Simulation summary

DFT-PBE predicts that a neutral native Hf interstitial in ordered Hf0.5Ti0.5Si [P2_1/m] (pure-element reservoirs, 32-atom supercell) has an E_form of 4.66 eV. DFT-PBE predicts that a (100) slab of D023 HfAl3 [I4/mmm] (3.9 Å thick film) (remark: doubtful: it includes the strain energy of another functional's geometry) has a surface energy σ of 1.76 J/m². DFT-PBEsol predicts that RbAuSe [Cmcm] (ε_biaxial = +1.5%, strain plane (001)) has a unit-cell parameter a of 6.863 Å, a lattice constant b of 8.484 Å and a unit-cell edge length c of 6.704 Å. In experiments on RbAuSe (Cmcm), a = 6.782, b = 8.332, c = 6.744 Å (diffraction, on the paper's own axes). DFT-PBEsol gives a (100) slab of BeZnSnGeP4 [I-4] (10.8 Å thick film) an EA of 4.83 eV. MACE-MPA-0 (machine-learned potential) predicts that CeNi2GaAs [I4mm] (remark: without LO-TO splitting) has a maximum zone-center phonon frequency (no LO-TO splitting) of 218 1/cm. DFT-PBE predicts that the (110) surface of MgLaHg2 [Fm-3m] (7.9 Å film) has a workfunction of 3.47 eV. DFT-PBEsol predicts that Al substituting for In in InGaZnO4 [R3m] (1 in 4) has a theoretical width of the largest electronic gap close to E_F of 1.312 eV and a theoretical energy separation between the highest filled and lowest empty states of 1.312 eV. Experimentally, undoped InGaZnO4 (R-3m) has a band gap of 3.5 eV (single crystal). DFT-PBEsol gives Pb-site Au in PbSe [I4/mmm] (doped with 25% gold and biaxially strained by +1% in the (001) plane) a theoretical energy separation between the highest filled and lowest empty states of 0.000 eV and a theoretical width of the largest electronic gap close to E_F of 0.205 eV. Measurements on undoped PbSe (Fm-3m) find a band gap of 0.28 eV (direct).